Calculated properties

Calculations on B2 CoSi (-3% isotropic strain within the (001) plane) with GGA-PBEsol yield a volume of 10.4 Å³ per atom.
As measured, Cs2KAgF6 (Fm-3m) has a volume of 19.31 Å³/atom (diffraction). With SevenNet-0 (machine-learned potential), we obtain for double perovskite Cs$_2$KAgF$_6$ a volume of 20.9 Å³ per atom.